crystal	space group	case	functional	remark	result	expt.
Ag2CdSiO4	I-42m, no. 121	-	DFT-r2SCAN	-	enthalpy of formation -1.47 eV atom⁻¹	-
W2Pt	I4/mcm	-	DFT-PBEsol	without LO-TO splitting	maximum zone-center phonon frequency (no LO-TO splitting) 281 cm⁻¹	-
NaGeAs	P3m1, no. 156	-	DFT-PBEsol	doubtful	relative permittivity εr (electronic contribution, averaged over directions) 12.85; mean long-wavelength refractive index 3.584	-
Lu2SnN	R-3m	-	DFT-r2SCAN	-	enthalpy of formation -1.30 eV atom⁻¹	-
TiNbSb	I4mm	-	DFT-HSE06	-	volume per atom 18.3 A^3/atom	-
Mn3Fe5	R32	-	AM05	-	calculated VBM–CBM gap 0.00 eV	-
BeCd4Se3Te2	Imm2, no. 44	under an applied pressure of 3 GPa	DFT-HSE06	-	distance from tellurium to the furthest atom in its first coordination sphere 2.758 angstrom; relative volume change -5.260 %	-
Zn3Ag	Cmmm, no. 65	in the Cd3Ag lattice	DFT-r2SCAN	-	electronic density of states near the Fermi level (within about 0.2 eV) 0.320 states/eV per atom; average vF 10.70 10⁵ m/s	-
InGaNSb	R3m, no. 160	-	DFT-PBEsol	-	enthalpy of formation 0.08 eV atom⁻¹	-
MgNb2O6	C2/m, no. 12	-	DFT-PBEsol	-	lowest optical-branch frequency at the BZ center (negative for an imaginary mode) -74.69 cm⁻¹; relative permittivity εr (electronic contribution, averaged over directions) 4.470; mean long-wavelength refractive index 2.114	-
BaSn2O3	C2/c, no. 15	-	DD-RSH-CAM	-	calculated VBM–CBM gap 2.12 eV	-
Tl2AlH5	P4/mmm, no. 123	-	DFT (LDA)	-	CBM effective mass 0.21 m0	-
Nb2Ni3	Immm, no. 71	-	DFT-r2SCAN	-	enthalpy of formation -0.17 eV atom⁻¹	-
CsGaS2-mC16	-	-	evGW@r2SCAN	-	calculated minimum vertical band gap 5.669 eV	-
Cs2Ag2ThS4	C2/m, no. 12	-	DFT-PBEsol	without LO-TO splitting	maximum zone-center phonon frequency (no LO-TO splitting) 283 cm⁻¹	-
MgZn2S2Se	I-4m2, no. 119	-	DFT-PBEsol	-	elastic stiffness coefficient c13 55.96 GPa; elastic stiffness coefficient c33 88.20 GPa; elastic stiffness coefficient c44 34.65 GPa; Hill-averaged Poisson ratio 0.329; longitudinal sound speed in the polycrystalline material 5.116 km s⁻¹; polycrystalline transverse sound velocity 2.582 km s⁻¹	-
W6GeSi2	P-62m, no. 189	in the Ti6GeSi2 lattice	TM	-	calculated VBM–CBM gap 0.00 eV	-
Cd3Be4S6Se	R3m	-	DFT-r2SCAN	-	lowest optical-branch frequency at the BZ center (negative for an imaginary mode) 31.29 cm⁻¹; relative permittivity εr (electronic contribution, averaged over directions) 5.368; mean long-wavelength refractive index 2.317; birefringence Δn (ne − no) 0.107	-
Sc3SiTe2	Immm, no. 71	-	DFT-r2SCAN	-	enthalpy of formation -1.20 eV atom⁻¹	-
SrAu2Ge2	I4/mmm	-	optPBE-vdW	-	calculated VBM–CBM gap 0.00 eV	-
Zn3HgS3Te	Pmm2	-	DFT (LDA)	-	enthalpy of formation -0.59 eV atom⁻¹	-
rock-salt GaN	Fm-3m	-	DFT (LDA)	without LO-TO splitting	maximum zone-center phonon frequency (no LO-TO splitting) 243 cm⁻¹	GaN (F-43m): highest zone-centre phonon = 552 cm⁻¹
SrPtZn2	R3m, no. 160	-	DFT-r2SCAN	-	enthalpy of formation -0.62 eV atom⁻¹	-
Mg4Te3Se	Pm-3m	-	BLYP+D3(BJ)	-	volume per atom 24.0 A^3/atom	-
In2Ga3Sb5	R3m, no. 160	-	PET-MAD-S 1.6 (machine-learned potential)	-	elastic stiffness coefficient c44 21.81 GPa; Hill-averaged Poisson ratio 0.268; empirical Vickers hardness estimate 3.679 GPa; longitudinal sound speed in the polycrystalline material 3.725 km s⁻¹; polycrystalline transverse sound velocity 2.096 km s⁻¹; Debye temperature (elastic) 220.1 K	-
LiYAuAl	F-43m	-	DFT-PBEsol	doubtful: the gap is so narrow that the bands may be inverted	hole conductivity effective mass (directional harmonic mean) 0.339 m0	-
Pt3TeSSe4	P3m1, no. 156	(0001)-plane biaxial strain: +2%	r2SCAN+D3(BJ)	-	electronic density of states near the Fermi level (within about 0.2 eV) 0.294 states/eV per atom; strain-induced change in total energy 8.529 meV per atom; average in-plane normal stress (+ tensile, − compressive) 3.177 GPa	-
SrPb2Te3	P-3m1, no. 164	-	PET-MAD-S 1.6 (machine-learned potential)	-	enthalpy of formation -1.02 eV atom⁻¹	-
Ba2InAlO5	Imma, no. 74	-	DFT-PBEsol	doubtful	hole conductivity effective mass (directional harmonic mean) 0.691 m0	-
NaLi3B2F10	C2/m, no. 12	-	G0W0+BSE	-	Eb^exc of the direct-exciton ground state 2.231 eV; first bright exciton energy EX 10.43 eV; index of refraction n at a wavelength of 589 nm accounting for electron-hole attraction 1.318	-
V2Mn	I4/mmm	-1.5% biaxial strain in the (110) plane, other dimensions held	PET-OMat-S (machine-learned potential)	without LO-TO splitting	maximum zone-center phonon frequency (no LO-TO splitting) 375 cm⁻¹	-
NiAu8	I4/mmm, no. 139	-	DFT-HSE06	without LO-TO splitting	maximum zone-center phonon frequency (no LO-TO splitting) 145 cm⁻¹	-